First-principles data

monoclinic ordered Ga1.5In0.5O3 [Cm], P = 7.5 GPa | HSE06@PBE | theoretical lowest direct band-gap energy E_dir: 3.713 eV; vs lab value: Ga1.5In0.5O3 (alloy, monoclinic beta-Ga2O3 type (dominant), C2/m): band gap = 4.55 eV (film)
orthorhombic Cu2CsBr3 [Cmcm], cell parameters taken from CsCu2Cl3 | HSE03 | theoretical lowest direct band-gap energy E_dir: 3.050 eV; vs lab value: unstrained Cu2CsBr3 (Cmcm): optical gap = 3.89 eV (powder, photoluminescence excitation peak at room temperature)
cubic Y4Sb2Se3 [P-43m], cell parameters taken from Y4Sb2Te3 | r2SCAN | theoretical lowest direct band-gap energy E_dir: 0.639 eV
wurtzite AlSb [P63mc], ε_biax = -2.25% in the (10-10) plane, all other strains zero | HSE06@PBE | theoretical lowest direct band-gap energy E_dir: 1.520 eV; vs lab value: unstrained AlSb (zincblende, F-43m): smallest direct gap = 2.4 eV
monoclinic Al2ScLuO6 [P21/c] | PBE | theoretical lowest direct band-gap energy E_dir: 3.017 eV
tetragonal PbCsBr2Cl [P4/mmm], ε_biax = +1.6% in the (100) plane, all other strains zero | PBEsol0 | theoretical lowest direct band-gap energy E_dir: 3.264 eV; vs lab value: unstrained PbCsBr2Cl (alloy, Pnma): band gap = 2.59 eV
BaFI [F-43m] | HSE06@PBE | theoretical lowest direct band-gap energy E_dir: 6.605 eV
cubic SrTiO3 [Pm-3m] | GW (G0W0 from LDA) | theoretical lowest direct band-gap energy E_dir: 3.678 eV; vs lab value: smallest direct gap = 3.75 eV (cubic perovskite)
tetragonal CaO2 [I4/mmm], cell parameters taken from SrO2 | PBE0 | theoretical lowest direct band-gap energy E_dir: 5.381 eV
monoclinic Cs3BrI2 [C2/m], ε_biax = +3% in the (010) plane, all other strains zero | HSE06@PBE | theoretical lowest direct band-gap energy E_dir: 4.743 eV
ordered Zr0.5Ti0.5SSe, two-dimensional crystal, uniaxial strain εxx = +2%, x ∥ shortest lattice vector | GFN1-xTB (tight binding) | theoretical lowest direct band-gap energy E_dir: 0.225 eV
InBiSnTe4, two-dimensional crystal, ε_biax = -0.75% in plane | PBE | theoretical lowest direct band-gap energy E_dir: 0.664 eV